Computed values

With r²SCAN+D3(BJ), we obtain for S [No. 63] a unit-cell parameter a of 9.499 Å, a cell parameter along the b axis of 5.182 Å, a unit-cell parameter c of 3.857 Å, a calculated density of 2.243 g/cm^3 and an average nearest-neighbor distance ⟨dNN⟩ of 1.874 Å. In the lab, S (Fddd) shows a density of 2.06 g/cm³ (specific gravity).

Calculations on Zn₂Mg₂S₃Te [No. 65] with r2SCAN yield an atomic volume of 18.9 Å3/atom.

With PET-OMAD-S (machine-learned potential), we obtain for PtPd₃As₈ [No. 148] a formation energy per atom of -0.39 eV/atom.

With r2SCAN, we obtain for Rb2SCl6 [Fm-3m] (remark: without LO-TO splitting) a top zone-centre optical mode of 342 cm^-1.

Calculations on Ga₄NAs₃ [No. 8] with SG4 yield a computed VBM–CBM gap of 0.00 eV.

Calculations on Bi₄Ga₄CdTe [No. 160] with r2SCAN (remark: without LO-TO splitting) yield a top zone-centre optical mode of 192 cm^-1.

Calculations on body-centered cubic Mo (+3% uniaxial strain along [001], other dimensions held) with LDA yield a density of electronic states g(E) within roughly 0.2 eV on either side of the Fermi level of 0.662 states/eV per atom, a Fermi-surface average of vF of 7.512 10⁵ m/s, a free-carrier plasma energy averaged over all directions of 8.337 eV, a ħω_p,ab of 8.372 eV, a ħω_p,c of 8.268 eV and a directionally averaged resistivity–mean free path product of 6.243 10⁻¹⁶ Ω m². Measurements on Mo (Im-3m) find a product of resistivity and mean free path of 7.7 10⁻¹⁶ Ω m² (film, 295 K, by Fuchs' model, Fuchs-Sondheimer fit of resistivity against thickness). Measurements on unstrained Mo (Im-3m) find a plasma energy of 7.46 eV (Drude fit by eye to infrared optical constants), a plasma energy of 7.5 eV and a plasma energy of 5.78 eV (from infrared Drude fit, optical).

With r²SCAN+D3(BJ), we obtain for Al₃Ga₅TeSe₇ [No. 156] (-2.25% biaxial strain in the (0001) plane, other dimensions held) (remark: without LO-TO splitting) a top zone-centre optical mode of 471 cm^-1.

With LDA, we obtain for Hf₂Pt₂GeSn [No. 160] an electron band mass of 0.88 mₑ.

With HSE06, we obtain for delafossite InAgO₂ [No. 166] a computed Eg^dir of 2.594 eV. Measurements on InAgO2 (R-3m) find a smallest direct gap of 3.0 eV (3-layer polytype, powder, diffuse reflectance).

With rev-vdW-DF2, we obtain for InPdCa₂ [No. 123] an atomic volume of 24.8 Å3/atom.

Calculations on Li2O [Pnma] (+1.6% uniaxial strain along [100]) with PBEsol yield a softest optical mode frequency at q = 0 (negative if unstable) of 165.1 cm^-1.

With PBEsol, we obtain for β-Mo₂ZrO₈ (+2% uniaxial strain along [100]) a computed Eg^dir of 2.987 eV.

With PET-MAD-S 1.6 (machine-learned potential), we obtain for Ge₄RuP₄ [No. 1] a modulus of rigidity (Hill average) of 65.54 GPa, a Young's modulus E in the Hill approximation of 160.6 GPa, a Poisson's ratio (Voigt–Reuss–Hill average) of 0.225, a longitudinal wave velocity of the polycrystalline aggregate of 5.959 km s⁻¹, a polycrystalline shear wave velocity of 3.551 km s⁻¹ and a θD from the mean sound velocity of 444.1 K.

With PET-OMat-S (machine-learned potential), we obtain for BeRb₂Cs₂AsP [No. 160] (+2.25% biaxial strain in the (0001) plane, other dimensions held) an E(ε) − E(0) of 3.904 meV per atom and a mean in-plane stress (negative in compression) of 0.644 GPa.

Calculations on Y4O [Pm-3m] with PBEsol (remark: without LO-TO splitting) yield a top zone-centre optical mode of 276 cm^-1.